With DFT (r2SCAN), we obtain for NaAgSe (P4/nmm) a net spin moment of 0.00 μB per atom. Calculations on Ca1 H5 Ni1 Y1 (P21/m) with DFT (r2SCAN) yield a net spin moment of 0.00 μB per atom. When Ga1 Sn1 Sr1 (P63/mmc) is measured, the volume is 27.91 Å³/atom (diffraction). Calculations on Ga1 Sn1 Sr1 (P63mc) with DFT-PBE yield a V/N of 29.5 Å3/atom. With r2SCAN with spin-orbit coupling, we obtain for Ge3 La1 Os1 (I4mm) a r2SCAN mean spin splitting at E_F of 153 meV. Calculations on Ir1 Rh2 Sc2 Zn1 (P-3m1) with DFT (r2SCAN) yield a heat of formation of -0.92 eV/atom. With a learned potential, harmonic, on a structure that the potential relaxed and DFT didn't, we obtain for O6 Rb1 V1 W1 (Cc) (element: Rb) a MLIP-predicted lowest ω_opt(Γ) (< 0 if imaginary) of 44 cm-1, a highest Γ-point phonon frequency without LO-TO splitting (machine-learning potential) of 973 cm-1, a lowest phonon frequency at cell-doubling wavevectors from a machine-learning potential (negative if imaginary) of 36 cm-1, a MLIP minimum phonon frequency ω_min (negative if imaginary, otherwise 0) of 0 cm-1, a MLIP maximum phonon frequency of 997 cm-1 and an average phonon frequency from a machine-learning interatomic potential of 375 cm-1. With r2SCAN+rVV10, we obtain for RbBiS2 (C2/c) a calculated E_g (direct) of 2.02 eV. Calculations on BaIr2B2 (Fddd) with DFT (r2SCAN) yield a ρ_calc of 11.21 g cm⁻³, a decomposition energy (negative if stable) of -38 meV/atom, an atomisation energy per atom of 6.32 eV/atom and a density of states at the Fermi level of 0.226 per eV per atom.